| compound | symmetry | case | measured | theory | remark | result |
|---|---|---|---|---|---|---|
| Ni1 Ru1 | - | slab cut parallel to the (110) plane, around 9 Å thick, {100} surface in the parent cubic setting, substitutional Fe on the outermost Ru sites | - | GGA-PBE | - | mean distance to the nearest neighbour 2.508 Å; height between the outermost atoms 7.192 Å; distance from a replaced site to the nearest atom of the rest of the film 2.527 Å |
| Hf1 O4 Sn1 (100) surface | Cmmm | 6.8 Å thick | - | GGA-PBE | - | mean distance to the nearest neighbour 2.012 Å; distance between the film's outermost nuclei 6.334 Å; shortest distance between two atoms 1.958 Å |
| Cr1 P1 Ti1 | P-62m | - | a = 6.4, c = 3.29 Å (diffraction) | r²SCAN | - | lattice constant a 6.380 Å; lattice constant c 3.230 Å |
| ordered Hf0.5Ti0.5O2 (100) surface | Pmma | 3.9 Å thick | - | GGA-PBE | - | ionization potential 6.8 eV |
| Al4 As5 Ga2 P1 | P3m1 | neutral antisite As on the Ga sublattice (AsGa) (site 1 of 2), 36-atom simulation cell | - | GGA-PBEsol | - | mean outward shift of the defect site's first shell of neighbours 0.132 Å; largest shift of a host atom 0.206 Å |
| P2 Zr1 (010) surface | Pnma | 7.0 Å thick | - | RPBE | - | theoretical band gap 0.0 eV |
| Al1 Ga1 O3 | P-1 | Pb atom occupying an Al lattice site (PbAl), 1 out of 6 | - | GGA-PBEsol | - | substitution energy 7.2 eV |
| N3 Ti2 Zr1 (10-10) surface | P-3m1 | 10.6 Å thick | - | GGA-PBEsol | - | mean distance to the nearest neighbour 2.041 Å; distance between the film's outermost nuclei 9.395 Å; shortest distance between two atoms 1.931 Å |
| Pd4 S1 (100) surface | P-42_1c | 10.1 Å thick | - | DFT-LDA | - | surface energy 1.9 J/m2 |
| N4 Sc1 Ti3 | Pm-3m | - | - | GGA-PBE | - | density of states within about 0.4 eV of the Fermi level 0.382 states/eV per atom; highest zone-centre vibration of the computed cell 617.9 cm⁻¹ |
| Bi1 Li2 Nb1 O6 | R3 | W atom occupying a Bi lattice site (WBi), 1 out of 4 | - | GGA-PBEsol | doubtful | substitution energy -5.9 eV |
| Ag6 In1 Sn1 | P4/mmm | - | - | GGA-PBEsol | doubtful | density of states within about 0.4 eV of the Fermi level 0.278 states/eV per atom |